First-principles data

Compound	Space group	Method	Result	experiment
C14H14N4S4	C2/c	r2SCAN+rVV10	electron effective mass for density of states calculations 5.2 mₑ; effective density of states in the conduction band at room temperature 3e+20 per cm³; energy difference between the first and second conduction bands 0.02 eV; effective mass of a hole (m*h) 8.7 mₑ; DOS effective mass m*_DOS (holes) 8.1 mₑ; Nv at room temperature 5.8e+20 per cm³	-
copper(II) fluoride	Pbcn	r²SCAN	electron effective mass for density of states calculations 10 mₑ; effective density of states in the conduction band at room temperature 8.1e+20 per cm³; energy difference from the first conduction band to the next with the same spin 0.00 eV; effective mass of a hole (m*h) 14 mₑ; DOS effective mass m*_DOS (holes) 14 mₑ; Nv at room temperature 1.3e+21 per cm³	-
potassium lithium plutonium chloride (K2LiPuCl6)	P2_1/c	r2SCAN+rVV10	electron effective mass for density of states calculations 20 mₑ; effective density of states in the conduction band at room temperature 2.2e+21 per cm³; energy difference from the first conduction band to the next with the same spin 0.00 eV; energy of the opposite-spin conduction band minimum above the CBM 1.64 eV; DOS effective mass m*_DOS (holes) 27 mₑ; Nv at room temperature 3.5e+21 per cm³	-
C10H12N4O5	P-1	r2SCAN+rVV10	electron effective mass for density of states calculations 6.3 mₑ; effective density of states in the conduction band at room temperature 4e+20 per cm³; energy difference between the first and second conduction bands 0.00 eV; effective mass of a hole (m*h) 15 mₑ; DOS effective mass m*_DOS (holes) 18 mₑ; Nv at room temperature 1.9e+21 per cm³	-
potassium nickel(IV) periodate	P312	r²SCAN	electron effective mass for density of states calculations 8.5 mₑ; effective density of states in the conduction band at room temperature 6.2e+20 per cm³; energy difference between the first and second conduction bands 0.30 eV; effective mass of a hole (m*h) 7.0 mₑ; DOS effective mass m*_DOS (holes) 9.6 mₑ; Nv at room temperature 7.5e+20 per cm³	-
CdS2O4As2F12	Fdd2	r²SCAN	electron effective mass for density of states calculations 12 mₑ; effective density of states in the conduction band at room temperature 1e+21 per cm³; energy difference between the first and second conduction bands 0.00 eV; effective mass of a hole (m*h) 10 mₑ; DOS effective mass m*_DOS (holes) 7.3 mₑ; Nv at room temperature 4.9e+20 per cm³	-
NbCdLaBaO6	P1	r²SCAN	electron effective mass for density of states calculations 3.5 mₑ; effective density of states in the conduction band at room temperature 1.6e+20 per cm³; energy difference between the first and second conduction bands 0.22 eV; effective mass of a hole (m*h) 1.2 mₑ; DOS effective mass m*_DOS (holes) 2.2 mₑ; Nv at room temperature 7.9e+19 per cm³	-
rubidium osmium bromide (RbOsBr6)	R-3m	r2SCAN+rVV10	electron effective mass for density of states calculations 6.6 mₑ; effective density of states in the conduction band at room temperature 4.2e+20 per cm³; energy difference from the first conduction band to the next with the same spin 0.04 eV; effective mass of a hole (m*h) 1.3 mₑ; DOS effective mass m*_DOS (holes) 1.4 mₑ; Nv at room temperature 4.3e+19 per cm³	-
MnMgP2O7	P2_1/c	r2SCAN+U	electron effective mass for density of states calculations 0.50 mₑ; effective density of states in the conduction band at room temperature 8.8e+18 per cm³; energy difference from the first conduction band to the next with the same spin 0.57 eV; effective mass of a hole (m*h) 11 mₑ; DOS effective mass m*_DOS (holes) 9.4 mₑ; Nv at room temperature 7.3e+20 per cm³	-
sodium ytterbium fluoride (NaYbF4)	P1	r²SCAN	electron effective mass for density of states calculations 35 mₑ; effective density of states in the conduction band at room temperature 5.3e+21 per cm³; energy difference from the first conduction band to the next with the same spin 0.01 eV; DOS effective mass m*_DOS (holes) 33 mₑ; Nv at room temperature 4.8e+21 per cm³; energy separation to the next valence band of the same spin 0.01 eV	-
orthorhombic cesium lead bromide	-	r2SCAN+rVV10	electron effective mass for density of states calculations 1.9 mₑ; effective density of states in the conduction band at room temperature 6.7e+19 per cm³; energy difference between the first and second conduction bands 0.00 eV; effective mass of a hole (m*h) 2.1 mₑ; DOS effective mass m*_DOS (holes) 3.3 mₑ; Nv at room temperature 1.5e+20 per cm³	hole mass = 0.26 m_e (angle-resolved photoelectron spectroscopy)
magnesium indium selenide	P-42m	r2SCAN+rVV10	electron effective mass for density of states calculations 0.17 mₑ; effective density of states in the conduction band at room temperature 1.8e+18 per cm³; energy difference between the first and second conduction bands 0.96 eV; effective mass of a hole (m*h) 1.0 mₑ; DOS effective mass m*_DOS (holes) 2.7 mₑ; Nv at room temperature 1.1e+20 per cm³	-